{"formula": "Ga3Co2Mn5V2", "sg": "I4mm, #107", "xc": "r²SCAN", "magnetic moment per atom [μ_B/atom]": 0.30}
{"formula": "Cu2SrGe2", "sg": "I4/mmm, #139", "xc": "r2SCAN+rVV10, for the best-conducting or the mean polarisation", "remark": "above a zero of ε1 at 1.90 eV that is too damped to count", "lowest plasmon energy for the most conductive or the average polarisation [eV]": 13.99}
{"formula": "(112)-oriented Ga2CaO4 surface", "sg": "Pnma, #62", "xc": "r²SCAN", "surface energy γ [J/m^2]": 1.22}
{"formula": "(211)-oriented Ga4Sb3As surface", "sg": "I-42m, #121", "xc": "r2SCAN+rVV10", "surface energy γ [J/m^2]": 0.78}
{"formula": "Ni2AsSe", "sg": "P-6m2, #187", "case": "spin-orbit: if heavy", "xc": "r²SCAN", "phonon-limited resistivity at 300 K along the most conductive direction (r2SCAN, with any spin-orbit correction) [μΩ-cm]": 24.32, "maximum-to-minimum directional resistivity ratio from r2SCAN with any spin-orbit coupling correction": 1.07, "phonon contribution to the electrical resistivity at 77 K (Ziman formula) [μΩ-cm]": 4.35, "temperature coefficient of the phonon-limited resistivity at 300 K (r2SCAN, with any spin-orbit correction) [% per K]": 0.355, "Drude relaxation time at 300 K (r2SCAN, with any spin-orbit correction) [fs]": 7.5, "unscreened plasma frequency (r2SCAN, spin-orbit corrected where applicable) [eV]": 5.13}
{"formula": "(101)-oriented Cu2B2SeS3 surface", "sg": "C2, #5", "xc": "r²SCAN", "surface energy γ [J/m^2]": 0.42}
{"formula": "InSiAsS", "sg": "R3m", "xc": "HSE06", "N_v*K* (electrons, HSE06)": 5.7, "smallest principal electron effective mass (HSE06) [mₑ]": 0.28, "HSE06 electron effective mass along the heaviest direction [mₑ]": 0.64, "smallest HSE06 direct gap between the first and second conduction bands near the band edge [eV]": 0.49, "assured HSE06 conduction-band complexity factor": 5, "assured electron DOS mass m_de calculated with the HSE06 hybrid functional [mₑ]": 1.03}
{"formula": "CuNi2Sr2", "sg": "P-3m1, #164", "case": "spin-orbit: if heavy", "xc": "linear response in r2SCAN", "electron-phonon coupling strength from r²SCAN with any correction for spin-orbit interaction": 0.15}
{"formula": "TaAl2O4N", "sg": "Pnma, #62", "xc": "r²SCAN", "modulus of rigidity (G) [GPa]": 102, "Young modulus [GPa]": 264}
{"formula": "CdGe6Te7", "sg": "R3m", "xc": "r2SCAN+rVV10", "remark": "with spin-orbit coupling", "E_hull (compound itself excluded from the hull) [meV per atom]": 51}
{"formula": "calciotantite (Ta4CaO11)", "expt.": "band gap = 4.4 eV (powder), density = 7.54 g/cm³ (calciotantite)", "xc": "HSE06", "calculated lowest direct bandgap [eV]": 5.23, "volumetric mass density [g/cm3]": 7.61, "E_hull (compound itself excluded from the hull) [meV per atom]": -18}
{"formula": "Ba7Bi8O24", "sg": "I-4", "xc": "r²SCAN", "mean atomic volume [Å³/atom]": 16.5}
{"formula": "Al2NiDy2Ca2Sr2O11", "sg": "C2/m, #12", "xc": "r²SCAN", "mean atomic volume [Å³/atom]": 12.0}
{"formula": "SrI2O6", "sg": "P21, #4", "expt.": "SrI2O6 (P-1): density = 5.04 g/cm³", "xc": "r2SCAN+rVV10", "volumetric mass density [g/cm3]": 5.31, "cohesive energy (E_coh) [eV per atom]": 3.60}
{"formula": "Na7CN2", "sg": "C2/m, #12", "xc": "r²SCAN", "current spin polarisation (positive for majority spin) [%]": 0.00, "maximum plasma frequency over all directions [eV]": 4.76, "resistivity–MFP product [10⁻¹⁶ Ω m²]": 27.2, "ρλ along the best axis [10⁻¹⁶ Ω m²]": 18.2, "rms group velocity of electrons at the Fermi energy [10⁵ m/s]": 7.93, "plasma frequency for light polarized along a [eV]": 4.76}
{"formula": "SnTe", "sg": "R3m, #160", "expt.": "SnTe (distorted NaCl): hole mass = 0.07 m_e", "xc": "HSE06 with spin-orbit coupling where it matters, averaged at 300 K, over all directions", "average effective mass of holes with the HSE06 hybrid functional [mₑ]": 0.07}
{"formula": "Ga6Sr5O14", "sg": "P21/c, #14", "xc": "r²SCAN", "volumetric mass density [g/cm3]": 4.93, "E_hull (compound itself excluded from the hull) [meV per atom]": 4, "cohesive energy (E_coh) [eV per atom]": 5.19}
{"formula": "Cd2Se3S", "sg": "P21, #4", "xc": "r²SCAN", "bulk modulus B [GPa]": 59}
{"formula": "NbTi3Hg3AgO12", "sg": "R3, #146", "xc": "r2SCANh", "ε_∞": 6.42, "frequency of the lowest-lying optic mode at the zone centre [cm^-1]": 32, "maximum zone-center phonon frequency with LO-TO splitting [cm^-1]": 811}
{"formula": "Bi2Sn2Ca7", "sg": "R-3m, #166", "case": "temperature: 900, bands: hse06", "xc": "Boltzmann transport at a constant relaxation time (r2SCAN's bands fitted to HSE06's, with spin-orbit coupling)", "intrinsic (undoped) thermoelectric power at 900 K [uV/K]": -291}
{"formula": "(111)-oriented BiCs3Te3 surface", "sg": "P213, #198", "xc": "r2SCAN+rVV10", "surface energy γ [J/m^2]": 0.26}
{"formula": "In2Ca3O4", "sg": "P-3m1, #164", "xc": "r²SCAN", "magnetic moment per atom [μ_B/atom]": 0.00}
{"formula": "defect stannite In2HgTe4", "expt.": "In2HgTe4 (phase not stated): density = 6.3 g/cm³", "xc": "r2SCAN+rVV10", "volumetric mass density [g/cm3]": 6.38, "cohesive energy (E_coh) [eV per atom]": 2.67}
{"formula": "Mg6TaO8", "sg": "Cmme", "case": "gap: G0W0, wavelength: 589, thickness: 500", "xc": "r2SCAN with independent particles and G0W0's gap", "optical absorption coefficient α at 589 nm [per μm]": 0.00, "maximum theoretical power conversion efficiency (PCE) of a solar absorber layer 500 nm thick [%]": 3.0, "ε_∞ (IPA)": 3.34}